Calculated properties

We ran r2SCAN on the point defect Zn_As (8-fold site) in NbAs2 (space group C2/m) (substitution level 1/24) and found that its lattice constant a is 9.399 Å, its lattice constant b is 3.427 Å, its lattice constant c is 7.792 Å, its mean distance from the doped site to its 8 nearest neighbours is 2.938 Å and its change in volume per atom is -0.106 %.

We ran PBEsol on the neutral point defect N_i in CaCr2B6 (space group Immm) (vs. pure elements, 27 atoms/cell) and found that its formation energy is 2.24 eV.

When the point defect Hf_Nb (6-fold site) in LuAlNb2O8 (space group P1) (substitution level 1/6) is calculated with PBEsol (remark: doubtful: it relaxed to a cell whose proportions differ from the given one's by over 8%), the net spin moment of the cell is 1 μB and the largest spin moment on one atom is 0.445 μB.

When Na2TcI6 (space group R-3) is calculated with rVV10 (remark: without LO-TO splitting), the highest zone-center phonon is 173 cm⁻¹.

When the (110) face of Nb8Rh (space group I4/mmm) (6.8 Å thick) is calculated with r2SCAN+rVV10, the density of states within about 0.2 eV of the Fermi level is 1.101 states/eV per atom.

When the neutral point defect V_Zr (13-fold site) in Zr4RuPd (space group P4/mmm) (vs. pure elements, 24 atoms/cell) is calculated with GAM, the formation energy is 5.03 eV.

When Ta substituting for V in zircon-type ScVO4 (space group I41/amd) (1 in 6) is calculated with PBEsol, the substitution energy is -0.43 eV.

When the point defect Sb_Ge in KGeCl3 (space group P21/m) (substitution level 1/6) is calculated with LDA (remark: doubtful: it includes the strain energy of another functional's geometry), the substitution energy is 1.53 eV.

We ran HISS+SOC on the (100) surface of NaAgF2 (space group R-3m) (13.6 Å film) and found that its calculated smallest direct gap is 4.468 eV.

We ran r2SCAN on the point defect Ge_As in gasparite-(La) (LaAsO4) (substitution level 1/4) and found that its net spin moment of the cell is 1 μB and its largest spin moment on one atom is 0.614 μB.

When a two-dimensional crystal of Ga2TeSe (space group C2/m) (3-layer slab) is calculated with r2SCAN+D3(BJ), the calculated band gap is 1.18 eV. Experimentally, GaTe0.5Se0.5 (alloy, monoclinic, C2/m) has a band gap of 1.8 eV (nanostructure, photoluminescence).

When the (11-20) surface of NaLi4NBr2 (space group R-3m) (3.8 Å film) is calculated with r2SCAN+D3(BJ)-ATM, the surface energy is 0.38 J/m².

We ran optB86b-vdW on the (101) face of La2Cu2Ga (space group P4/mbm) (7.0 Å thick) and found that its work function is 3.08 eV.

When the point defect Nb_Ti (6-fold site) in Ti2Co (space group Fd-3m) (substitution level 1/16) is calculated with OFR2, the density of states within about 0.4 eV of the Fermi level is 1.151 states/eV per atom.

When the (100) face of Y2ScIn2 (space group P4/mbm) (11.7 Å thick) is calculated with r2SCAN+D3(BJ), the density of states within about 0.2 eV of the Fermi level is 0.960 states/eV per atom.

When a neutral P vacancy (8-fold site) in Ba2MgP2 (space group Cmc21) (30-atom cell) is calculated with r2SCAN, the mean outward shift of the defect site's first shell of neighbours is 0.214 Å and the largest shift of a host atom is 0.267 Å.